Calculated properties

## In3Ga2As5 (space group Cm), -2% biaxial strain in the (100) plane
MACE-MPA-0+D3(BJ) (machine-learned potential) results
atomic volume: 25.8 Å³/atom

## dhcp gold, +1.5% uniaxial strain along [0001]
RPBE results
atomic volume: 18.8 Å³/atom
lab value: unstrained Au (Fm-3m): volume 16.88 Å³/atom (293 K, diffraction)

## HfIn (space group No. 221)
PBE results
atomic volume: 22.0 Å³/atom

## GeBiSbSe4 (space group I-4m2), at 1.5 GPa
r2SCAN results
atomic volume: 26.4 Å³/atom